Calculations on barium pernitride in #15 with DFT-PBEsol yield a volume per atom of 18 Å³ per atom. As measured, BaN2 (C2/c) has a volume of 18.37 Å³/atom (295 K, diffraction).
Calculations on MgRb<sub>2</sub>I<sub>3</sub>Cl in #71 with DFT-PBEsol yield a volume per atom of 38 Å³ per atom.